tetragonal Ag₂HgGeS₄ (space group I-42m, #121)
functional: r²SCAN
lattice parameter a: 5.631 Å
c-axis lattice parameter: 11.68 Å

Ca₂AlF₈, (100)-oriented slab, thickness t ≈ 13 Å (ordered-cell indices)
functional: HSE
D(E) averaged from about 0.2 eV below to about 0.2 eV above EF: 0.420 states/eV per atom

tetragonal copper indium telluride (space group I-42d, #122)
functional: LC-ωPBE
theoretical largest energy gap near the Fermi level: 5.646 eV
theoretical HOMO-LUMO energy gap ΔEHL: 5.646 eV
measured: band gap = 1.06 eV

hexagonal MgLaSn (space group P6₃/mmc, #194), neutral Mg vacancy (V_Mg), supercell of 36 atoms
functional: DFT-LDA
D(E) averaged from about 0.4 eV below to about 0.4 eV above EF: 0.507 states/eV per atom

monoclinic BiSb₃O₂S₄ (space group Cm, #8)
functional: SevenNet-0 (machine-learned potential)
enthalpy of formation: -0.60 eV/atom

monoclinic Ti₃SnO₈ (space group P2, #3)
functional: DSH
theoretical energy band gap: 4.83 eV

HgMgSeTe (space group R3m), In substituting for Hg, 1 in 7
functional: GGA-PBEsol
remark: doubtful
substitution energy E_sub: -0.30 eV

monoclinic Nb₅AsTe₂ (space group Pm, #6), two solute atoms far from each other
functional: r²SCAN
D(E) averaged from about 0.4 eV below to about 0.4 eV above EF: 0.608 states/eV per atom
pair association energy (negative favors association): -1.147 eV

tetragonal Cu₈Ge (space group I4/mmm, #139)
functional: GGA-PBEsol
lowest optical phonon frequency at Γ (imaginary shown as negative): 130.9 cm-1

Ti2Cu3Si (space group P63/mmc)
functional: r²SCAN
bulk modulus: 160 GPa

tetragonal Hf₄CoAg (space group P4/mmm, #123), (110)-oriented surface, 4.5 Å thick layer
functional: SevenNet-l3i5 (machine-learned potential)
E_surf: 1.35 J/m²

tetragonal LaPtAuAl₂ (space group P4/nmm, #129), (100)-oriented surface, 8.7 Å thick layer
functional: r²SCAN
D(E) averaged from about 0.2 eV below to about 0.2 eV above EF: 0.601 states/eV per atom

orthorhombic BaAsF (space group Cmcm, #63), (110)-oriented surface, 8.5 Å thick layer
functional: MS-PBEl
remark: doubtful
vacuum work function: 1.90 eV

tetragonal Mg₂Pt₉Ag (space group P4/mmm, #123), Cu atom occupying a Mg lattice site (Cu_Mg), site fraction 1/4
functional: r²SCAN
lattice parameter a: 3.944 Å
c-axis lattice parameter: 11.72 Å
average nearest-neighbor distance at the 12-coordinate dopant site: 2.751 Å
relative variation of the volume per atom: -0.850 %

tetragonal MnAuAg (space group I4mm, #107), (110)-oriented surface, 11.8 Å thick layer
functional: HSEsol
theoretical energy band gap: 0.00 eV

tetragonal PtIn₆ (space group P4/mmm, #123), neutral Pt vacancy (V_Pt), supercell of 28 atoms
functional: HSE03
D(E) averaged from about 0.4 eV below to about 0.4 eV above EF: 0.427 states/eV per atom

hexagonal Bi₂Ge₃O₉ (space group P6₃/m, #176), In atom occupying a Bi lattice site (In_Bi), site fraction 1/4
functional: rVV10
theoretical largest energy gap near the Fermi level: 2.124 eV
theoretical HOMO-LUMO energy gap ΔEHL: 2.124 eV

orthorhombic MnFe₂ (space group Fmmm, #69)
functional: WC
D(E) averaged from about 0.2 eV below to about 0.2 eV above EF: 1.165 states/eV per atom
average band velocity magnitude at EF: 3.132 10⁵ m/s
degree of spin polarisation around EF: 42.68 %
largest atomic spin magnetic moment: 2.058 μB

tetragonal Pt₄Ni₃Ga (space group I4/mmm, #139)
functional: PET-OMat-S (machine-learned potential)
C44: 95.62 GPa
Hill-averaged Poisson ratio: 0.344
vL (polycrystal): 4.418 km/s
transverse wave speed cT in a polycrystalline solid: 2.157 km/s
elastic-constant Debye temperature TD: 301.6 K

hexagonal FrLuS₂ (space group P6₃/mmc, #194)
functional: HSE
lattice parameter a: 4.036 Å
c-axis lattice parameter: 16.29 Å
density: 6.680 g/cc
average nearest-neighbour interatomic distance: 2.931 Å
shortest interatomic distance d_min: 2.734 Å

tetragonal HfCo₂B₂ (space group I4/mmm, #139), P atom occupying a B lattice site (P_B), site fraction 1/10
functional: GGA-PBEsol
D(E) averaged from about 0.4 eV below to about 0.4 eV above EF: 0.468 states/eV per atom

Ti2IrGe2 (space group P4/mnc), neutral H interstitial, 40-atom cell
functional: HSE
D(E) averaged from about 0.4 eV below to about 0.4 eV above EF: 0.478 states/eV per atom

VRu2Ga (space group Fm-3m), Fe substituting for Ru, 1 in 16
functional: r2SCAN+rVV10
D(E) averaged from about 0.4 eV below to about 0.4 eV above EF: 0.218 states/eV per atom

tetragonal Ti₅Se₄ (space group I4/m, #87), (001)-oriented surface, 5.1 Å thick layer
functional: r²SCAN
D(E) averaged from about 0.2 eV below to about 0.2 eV above EF: 0.843 states/eV per atom

cubic PtCo₃Al₄ (space group Im-3m, #229)
functional: r²SCAN
enthalpy of formation: -0.67 eV/atom

SrIrCoSi2 (space group I-4m2)
functional: SevenNet-0 (machine-learned potential)
Voigt–Reuss–Hill shear modulus: 36.14 GPa
E_VRH: 95.23 GPa
C11: 159.3 GPa
C12: 71.55 GPa
C13: 64.12 GPa
C33: 95.22 GPa

Pt8Au (space group I4/mmm), neutral Au-on-Pt antisite (next to 2 Au and 10 Pt), 27-atom cell
functional: r²SCAN
average outward movement of the atoms coordinating the defect site: 0.009 Å
largest host-atom relaxation distance: 0.022 Å

tetragonal Hf₄IrAu (space group P4/mmm, #123)
functional: SevenNet-0 (machine-learned potential)
enthalpy of formation: -0.56 eV/atom

rhombohedral Y₂Ga₂Se (space group R-3m, #166), Te atom occupying a Se lattice site (Te_Se), site fraction 1/7
functional: r²SCAN
lattice parameter a: 4.122 Å
c-axis lattice parameter: 23.05 Å
average nearest-neighbor distance at the 6-coordinate dopant site: 3.050 Å
relative variation of the volume per atom: 1.335 %

Ti4NbCN4 (space group I4/mmm), (001) surface, 10.6 Å film
functional: GGA-PBEsol
E_surf: 1.61 J/m²

cubic MgNi₂Al (space group Fm-3m, #225), neutral Ni-on-Al antisite (Ni_Al), 32-atom simulation cell, with respect to the elemental phases
functional: PET-OMat-S (machine-learned potential)
defect formation enthalpy ΔHf: 1.56 eV

rhombohedral Co₂AgAl₄ (space group R-3m, #166), (11-20)-oriented surface, 7.0 Å thick layer
functional: optB86b-vdW
magnetic moment: 0.23 Bohr magnetons per atom